Computed values

Compound, Space group, System, Theory, Result, measured
C2 Sc1 Ti1, "R-3m, No. 166", -, r2SCAN, modulus of rigidity (G) 122 GPa; Young's modulus E 307 GPa, -
thallium gallium ditelluride (TlGaTe2), "I4/mcm, No. 140", -, r2SCAN, magnetization M 0.00 μ_B/atom, -
As4 Cu1 K1 Zn1, "I-4m2, No. 119", -, HSE06, theoretical energy gap 0.00 eV, -
Rh7B2, C2/m, -, r2SCAN, V/N 12.2 A^3/atom, -
Co3 Fe2 Th1, "P6/mmm, No. 191", -, r2SCAN, "largest atom-resolved magnetic moment 2.78 Bohr magnetons; magnetization 1.22 T; absolute value of the spin polarization at EF 45 %; lowest energy among non-FM spin configurations, referenced to FM 94 meV per magnetic atom", -
As1 P2 Th4, "I-42d, No. 122", -, r2SCAN, magnetization M 0.00 μ_B/atom, -
Ag1 F6 K2 Na1, "Fm-3m, No. 225", -, HSE06, "theoretical smallest direct band-gap energy Eg,dir 2.93 eV; mass density 3.42 g/cm3", -
Al3Cr2V3O12, R3, -, r2SCAN+U, modulus of rigidity (G) 106.2 GPa; Young's modulus E 277 GPa, -
Ga3 Gd6 Pd1, "Amm2, No. 38", -, r2SCAN, formation energy from the elements -0.57 eV atom⁻¹, -
Fe1 O6 Pb2 V1, "Amm2, No. 38", -, r2SCAN+U, V/N 12.7 A^3/atom, -
C4O2S4, P21/c, -, r2SCAN+D4, V/N 17.4 A^3/atom, "volume = 17.27 Å³/atom (293 K, diffraction)"
B2 Fe1 P1 V4, "I4/mcm, No. 140", -, r2SCAN, "largest atom-resolved magnetic moment 2.11 Bohr magnetons; magnetization 0.00 T; absolute value of the spin polarization at EF 0.0 %; lowest energy among non-FM spin configurations, referenced to FM -41 meV per magnetic atom", -
Ac1 Ni1 O3, "Pm-3m, No. 221", "double counting: following, kelvin: 600", PBEsol+DMFT at 600 K, magnetic-ion share of the DMFT DOS at the gap edge where that share is smaller (0 if gapless or if a wide band sets the gap) 0.0 %, -
Ag1 Se1 Tl1, "P4/nmm, No. 129", -, r2SCAN+rVV10, mass density 8.67 g/cm3; E_coh 3.04 eV atom⁻¹, "Ag1 Se1 Tl1 (TiNiSi type, Pnma): density = 8.93 g/cm³ (X-ray diffraction)"
sodium manganese(III) oxide (NaMnO2), "P4/mmm, No. 123", -, r2SCAN+U, compression modulus 107 GPa, -
Li3N-type trisodium nitride, -, -, r2SCAN, magnetization M 0.00 μ_B/atom, -